formula, space group, theory, volume [Å³ per atom], measured
ThOSe, P4/nmm, r2SCAN+rVV10, 19.0, "volume 18.88 Å³/atom (100 K, diffraction)"
tetragonal Tl2MnSnTe4 (thallium manganese tin telluride), I-42m, DFT (r2SCAN), 33.4, "volume 31.72 Å³/atom (175 K, diffraction)"